First-principles data

crystal, space group, case, theory, theoretical Eg [eV], experimental value
Hg2Mg2SeTe3, "Pmm2, No. 25", lattice fixed to that of Cd2Hg2SeTe3, PBE0, 1.73, -
Cu2Pt3, "P-3m1, No. 164", -, PW91, 0.00, -
La2O6PbTi, "R-3, No. 148", at 1.5 GPa, PBE, 2.15, -
delafossite CuO2Y, "R-3m, No. 166", -, PBE+U, 3.15, CuO2Y (phase not stated): optical gap 3.5 eV
C2PtRb2, "P-3m1, No. 164", -, HSE06@PBE, 1.89, -
rutile SnO2, P42/mnm, -, HSE06, 2.37, "band gap 3.8 eV (rutile, powder, UV-vis-NIR diffuse reflectance)"
BN, F-43m, "+2% biaxial strain in the (001) plane, other dimensions held", GW (G₀W₀@PBE), 5.62, "unstrained BN (zincblende, F-43m): band gap 6.4 eV (300 K)"
ordered Ga0.5Al0.5As, "P3m1, No. 156", -, PBE+D3(BJ), 0.99, -
InN3Sc2, "C2/m, No. 12", +1.5% axial strain in the [001] direction, LDA, 0.90, -
HgIN, "P2_1/c, No. 14", at 4 GPa, HSE06@PBE, 0.58, -
Mo3ReS8, "Pmm2, No. 25", +1% axial strain in the [001] direction, rev-vdW-DF2, 0.00, -
Ni3Pt, "R-3m, No. 166", spin-unpolarized, PBE, 0.00, -
InS, "C2/m, No. 12", -, LDA, 0.64, "InS (β, orthorhombic, Pnnm): band gap 2.07 eV (indirect)"
GaNiTi, "P-62m, No. 189", -, r²SCAN, 0.00, -
AlCu, R-3m, -, vdW-DF-cx, 0.00, "AlCu (body-centered orthorhombic): band gap 0 eV (metallic, no gap)"
ordered InP0.25Sb0.75, "P3m1, No. 156", "(0001)-plane biaxial strain: +1.6%, cell clamped out of plane", LDA, 0.00, -